- kalininite (ZnCr$_2$S$_4$), lattice parameters set to ZnAl$_2$S$_4$ values: GGA-PBEsol mean density of states in a window of roughly ±0.4 eV centred on E$_F$ 0.203 states/eV per atom, spin polarization P close to the Fermi level 90.62 %, highest spin magnetic moment among all atomic sites 2.868 μB
- Fe1 Sb1 (P6$_3$/mmc), FM ordering: WC net magnetic moment μ 0.57 μB per atom
- Ge1 In2 S2 Te2 (I-4m2): GGA-PBEsol density ρ 5.943 g/cm3, average nearest-neighbor distance 2.661 Å, a 5.830 Å, cell parameter along the c axis 10.22 Å, ⟨d$_{NN}$⟩ (In site, 6-fold coordination) 2.854 Å
- ordered W$_{0.125}$Mo$_{0.875}$N (P3m1): WC mean density of states in a window of roughly ±0.4 eV centred on E$_F$ 0.405 states/eV per atom
- Mn1 Te1 (Cmcm): LDA mean density of states in a window of roughly ±0.4 eV centred on E$_F$ 0.572 states/eV per atom, highest spin magnetic moment among all atomic sites 3.991 μB; vs experimental value: Mn1 Te1 (NiAs type, P63/mmc): ordered moment = 5 μB (for Mn)
- ScPb2NbO6 (Amm2): GGA-PBEsol harmonic average of the effective mass of holes over crystal directions 0.619 m_0
- La3Y3TaNbO14 (P1), +1.6% biaxial strain in the (001) plane, other dimensions held: GGA-PBEsol (remark: doubtful) m$_e$* 1.70 m_0
- Li2PbGeS4 (I-42m): r²SCAN calculated bandgap energy 2.65 eV; vs experimental value: band gap = 2.41 eV (tetragonal)
- C1 Nb1 Ta1 (P3m1): PET-OMat-S (machine-learned potential) cell volume per atom 14.1 Å³/atom
- A15 Mo$_3$Ga (Pm-3n): PBEsol+SOC calculated bandgap energy 0.00 eV; vs experimental value: band gap = 0 eV (a metal, no gap)
- wurtzite CdS (P63mc), +6.75% shear strain between [0001] and [1-100]: r²SCAN (remark: without LO-TO splitting) highest phonon wavenumber at q = 0 (without LO–TO splitting) 296 cm^-1; vs experimental value: CdS (F-43m): highest zone-centre phonon = 246 cm⁻¹ (film, 4.1 nm, 100 K, in situ resonant Raman)
- Cd1 O3 Zn2 (Cm), uniaxial strain ε = +1% along [010]: GGA-PBEsol a 12.33 Å, cell parameter along the b axis 3.353 Å, cell parameter along the c axis 7.941 Å, density ρ 6.116 g/cm3, average nearest-neighbor distance 1.999 Å, smallest first-neighbour distance of zinc 1.933 Å
- Nb1 O6 Rb2 Ta1 (Fm-3m): revTPSS (remark: doubtful) harmonic average of the effective mass of holes over crystal directions 1.412 m_0
- Co1 Ru3 (Imm2), uniaxial strain ε = -1.5% along [010]: PBE+rVV10L calculated bandgap energy 0.00 eV
- CoPtCu6 (P-6m2), -0.75% biaxial strain in the (0001) plane: GGA-PBE mean density of states in a window of roughly ±0.2 eV centred on E$_F$ 0.830 states/eV per atom, spin polarization P close to the Fermi level -59.58 %, highest spin magnetic moment among all atomic sites 1.571 μB, total energy per atom referenced to zero strain 1.512 meV atom⁻¹, mean in-plane normal stress in the tension-positive convention -2.288 GPa
- Sn2Ge3 (R-3m), -0.8% biaxial strain in the (0001) plane: GGA-PBE cell volume per atom 28.4 Å³/atom